DFT results

At the PET-OMAD-S (machine-learned potential) level, orthorhombic MoNbS4 (space group No. 65) shows an atomic volume of 19 A^3/atom. According to DFT-PBE, orthorhombic ScBN2 (space group No. 38) (remark: doubtful: it includes the strain energy of another functional's geometry) has an enthalpy of formation of -1.1 eV per atom. At the PET-OMat-S (machine-learned potential) level, rhombohedral ordered Sn0.4Si0.6 (space group No. 160) shows an atomic volume of 26 A^3/atom. According to rev-vdW-DF2, a nanosheet of NbO2 (niobium dioxide) has a density of states within about 0.2 eV of the Fermi energy of 0.734 states/eV per atom. According to GLLB-SC, tetragonal CdInGaSe4 (space group No. 82) (under biaxial strain of -1.5% in the (110) plane) has an effective mass of electrons of 0.15 m₀. According to DFT-r2SCAN, SrMn2As2 (space group P-3m1) (+2% biaxial strain in the (0001) plane) (remark: not the ground state) has a net spin moment of 1.7 μB/atom. According to DFT-HSE06, a sheet of HfSSe (on the lattice of PtSSe) has a calculated Eg of 1.3 eV. According to DFT-PBEsol, rhombohedral LiAg3H4F8 (space group No. 166) (remark: doubtful) has a directionally averaged hole effective mass (harmonic mean) of 7.418 m₀. In experiments on LaHg2 (P6/mmm), the volume is 25.83 Å³/atom (diffraction). At the DFT-PBEsol level, hexagonal LaHg2 (space group No. 191) shows an atomic volume of 25 A^3/atom. At the PET-OMat-S (machine-learned potential) level, Hf2NbTi2C5 (space group Imm2) (+2% biaxial strain in the (001) plane) shows a ΔE vs. the undeformed cell of 14.50 meV per atom and a ⟨σ∥⟩ (tension positive) of 9.906 GPa. As measured, TiO2 (anatase, I41/amd) has an electron mass of 1 m_e (smallest effective mass, slightly oxygen-deficient). At the LDA (VWN) level, fluorite TiO2 (space group Fm-3m) shows an effective mass of electrons of 0.71 m₀. According to DFT-PBEsol, Ag5InSnSb (space group Pmm2) (-1.5% biaxial strain in the (001) plane) (remark: doubtful) has a lattice parameter a of 4.767 angstrom, a lattice parameter b of 6.088 angstrom and a longest Sn–neighbour distance in the first coordination sphere of 3.207 angstrom. According to MACE-MPA-0 (machine-learned potential), tetragonal Sr2ZrTaO6 (space group No. 123) has a bulk modulus B0 of 162 GPa. At the PBE+D3 level, Hg3STe2 (space group P3m1) (+1.5% uniaxial strain along [0001]) shows an atomic volume of 33 A^3/atom. According to SevenNet-l3i5 (machine-learned potential), trigonal CuHgO2 (space group No. 156) (remark: doubtful: it relaxed to a cell whose proportions differ from the given one's by over 8%) has an atomic volume of 15 A^3/atom. At the DFT-PBEsol level, hexagonal ReB2 (rhenium diboride) (space group No. 194) (at a pressure of 8 GPa) shows a density of states within about 0.4 eV of the Fermi energy of 0.350 states/eV per atom. Experiment gives FePd3 (Pm-3m) a = 3.851 Å (cP4, L1_2 type). At the DFT-PBEsol level, L12 FePd3 shows a lattice parameter a of 3.825 angstrom, a density of 11.13 g/cm³, a mean nearest-neighbour distance of 2.705 angstrom, a distance from iron to the closest atom in its first coordination shell of 2.705 angstrom and a longest Fe–neighbour distance in the first coordination sphere of 2.705 angstrom. As measured, unstrained BaTiO3 (P4mm) has a band gap of 3.2 eV. At the revPBE level, tetragonal perovskite barium titanate (+2.4% uniaxial deformation along [001]) shows a calculated Eg of 1.8 eV. According to PET-OMAD-S (machine-learned potential), monoclinic ZrTiWSi6 (space group No. 3) (under biaxial strain of +0.75% in the (001) plane) has an atomic volume of 15 A^3/atom. As measured, CdO (rocksalt, Fm-3m) has a highest zone-centre phonon of 262 cm⁻¹ (infrared measurements). At the DFT-PBEsol level, wurtzite cadmium oxide (space group No. 186) (remark: without LO-TO splitting) shows an ω_max(Γ) of 432 1/cm. At the DFT-r2SCAN level, VW2CN2 (space group Amm2) shows an atomic volume of 10 A^3/atom. According to DFT-r2SCAN, cubic Al3Co (space group No. 221) has a density of states within about 0.2 eV of the Fermi energy of 0.328 states/eV per atom. At the PBE+U level, orthorhombic PVO4 (space group No. 65) shows a net spin moment of 0.0 μB/atom. According to DFT-r2SCAN, chalcopyrite zinc germanium phosphide (space group No. 122) (under biaxial strain of -3% in the (001) plane) has a strain perpendicular to the (001) plane of 2.647 %.